Calculated properties

According to revPBE, a 2D sheet of BiAs₂SbSe₃Te₃ (remark: doubtful) has a valence band maximum below the vacuum level of 5.15 eV.

According to revPBE+D3, the (100) surface of Ga2PAs (space group Pmn21) (3.9 Å film) has a valence band maximum below the vacuum level of 5.21 eV.

At the WC level, a neutral Rb vacancy in Rb2PbCl6 (space group Fm-3m) (36-atom cell, from the pure elements) (remark: doubtful: the cell's symmetry or starting geometry may have kept it from a lower structure) shows an E_f of 5.80 eV.

At the LDA level, a neutral Hf vacancy in HfZrSe4 (space group I-4m2) (30-atom cell) shows a maximum atom-resolved spin moment of 0.000 μ_B.

At the r2SCAN+rVV10 level, a 2D sheet of BiSnSbTe₄ (space group R3m, No. 160) (2L) (remark: doubtful) shows an electron affinity χ of 4.39 eV.

At the LDA level, CaFCl (space group P3m1, No. 156) shows a direction-averaged hole mass mh (harmonic mean) of 2.121 m_e.

According to PBE0, InAlGaB₅N₈ (space group Pm, No. 6) has a calculated Eg of 4.70 eV.

At the SCAN level, a 2D sheet of AgSbBr₄ (space group P2/m, No. 10) (3L) (remark: doubtful) shows a direction-averaged hole mass mh (harmonic mean) of 1.549 m_e.

According to SevenNet-0 (machine-learned potential), lanthanum yttrium oxide (space group C2/m, No. 12) has a volume of 15.3 Å³ per atom.

According to PBEsol, V(La)× in lanthanum hexaboride (space group Pm-3m, No. 221) (La-rich limit, 28-atom supercell) has an E_f of 4.74 eV.

At the PBE level, a (001) film of PtNi2 (about 12 Å thick ({110} on the underlying cubic axes)) shows a net magnetization of 0.57 μB per atom.

According to PBEsol, a (110)-oriented tetragonal silver indium selenide surface (6.4 Å thick film) has a valence band maximum below the vacuum level of 5.63 eV.

At the PBEsol level, wurtzite InSb (space group P63mc) shows a volume of 34.3 Å³ per atom. Measurements on InSb (F-43m) find a volume of 33.98 Å³/atom (diffraction).

At the r²SCAN level, Zn(Li) (site 1 of 2) in NbTaLi₂O₆ (space group R3, No. 146) (1 of 8 replaced) (remark: doubtful) shows a net magnetic moment of the simulation cell (spin only) of 0.259 μ_B and a maximum atom-resolved spin moment of 0.056 μ_B.

According to PBE, a (100)-oriented VMnO₄ surface (space group Cmmm, No. 65) (9.5 Å thick film) has an E_vac − EF of 6.43 eV.

According to LDA, a (11-20)-oriented WC-type niobium nitride surface (space group P-6m2, No. 187) (10.3 Å thick film) (remark: doubtful: it includes the strain energy of another functional's geometry) has a γ_surf of 3.32 J/m^2.

According to vdW-DF-cx, a 2D sheet of Mo₃SeS₅ (space group Cm, No. 8) (1 ML) (remark: doubtful) has a valence band maximum below the vacuum level of 5.76 eV.

At the PBE level, a (110)-oriented Al₃InCu₂ surface (space group Fmm2, No. 42) (6.6 Å thick film) shows an E_vac − EF of 4.35 eV.

At the r²SCAN level, Sn(Al) in AlGa₂AsSb₂ (space group P3m1, No. 156) (1 of 4 replaced) (remark: doubtful) shows an energy of substitution of 1.21 eV.

At the PBE level, FeCoNi2 (space group Pmm2) shows an electronic density of states near the Fermi level (within about 0.2 eV) of 1.044 states/eV per atom, an average Fermi velocity of 2.597 10⁵ m/s, a spin polarisation near the Fermi level of -69.71 %, an isotropic shear modulus μ (Hill approximation) of 80.16 GPa, a modulus of elasticity (Hill average) of 211.2 GPa and a maximum atom-resolved spin moment of 2.666 μ_B.

At the MACE-MPA-0 (machine-learned potential) level, ZnMgSi₂O₆ (space group R3, No. 146) shows a c44 of 55.94 GPa and a Poisson's ratio (Hill) of 0.285.

At the MACE-MPA-0+D3(BJ) (machine-learned potential) level, a neutral Zn vacancy in ZnSiO3 (space group R32) (40-atom cell, from the pure elements) shows an E_f of 3.73 eV.

According to PBEsol, V(Nb)× in Nb₂CN (space group P-3m1, No. 164) (36-atom supercell) has a mean outward NN displacement Δr around the defect of 0.080 angstrom and a maximum host-atom displacement of 0.118 angstrom.

According to PBE, a (100)-oriented MnTiBa₂Sb₄ surface (space group I-4m2, No. 119) (11.1 Å thick film) (remark: doubtful) has an E_vac − EF of 3.70 eV.

At the LDA level, Ga₃InSb₄ (space group P-43m, No. 215) shows a density ρ of 5.754 g/cm3, an average nearest-neighbor distance of 2.655 angstrom, an a-axis lattice constant of 6.163 angstrom, an average distance from In to its 4 nearest neighbors of 2.757 angstrom and an average distance from Ga to its 4 nearest neighbors of 2.640 angstrom.

According to rSCAN, a neutral Cu interstitial in Mo2SSeTe2 (space group P3m1) (24-atom cell, from the pure elements) (remark: doubtful: it includes the strain energy of another functional's geometry) has an E_f of 1.52 eV.

At the PBEsol level, vanadium on the tungsten site in Mo₃WN₄ (space group P-3m1, No. 164) (1 of 4 replaced) shows an energy of substitution of -1.98 eV.

At the r²SCAN level, the (001) surface of NiSi (space group Pmmn) (9.4 Å film) shows an E_vac − EF of 4.64 eV. When NiSi (Pnma) is measured, the work function is 4.82 eV.

According to PBE, a (100)-oriented Al₂InP₂As surface (space group Imm2, No. 44) (4.0 Å thick film) has a valence band maximum below the vacuum level of 5.85 eV.

At the HSE06 level, Fe(W) (next to 4 S and 2 Se) in W₂S₃Se (space group C2/m, No. 12) (1 of 8 replaced) shows a net magnetic moment of the simulation cell (spin only) of 2 μ_B and a maximum atom-resolved spin moment of 2.982 μ_B.

At the PBEsol level, O(N) in willemite-II silicon nitride (1 of 16 replaced) shows an a-axis lattice constant of 6.474 angstrom, a doped-site bond distance d_avg, averaged over the 3 nearest neighbours of 1.820 angstrom and a volume change per atom of 0.778 %.

According to PET-OMAD-S (machine-learned potential), the (100) surface of SnSi2Ge3 (space group I-4m2) (8.1 Å film, hydrogen-capped) has a surface energy γ relative to the bulk crystal and gas-phase H₂ of 0.254 J/m^2.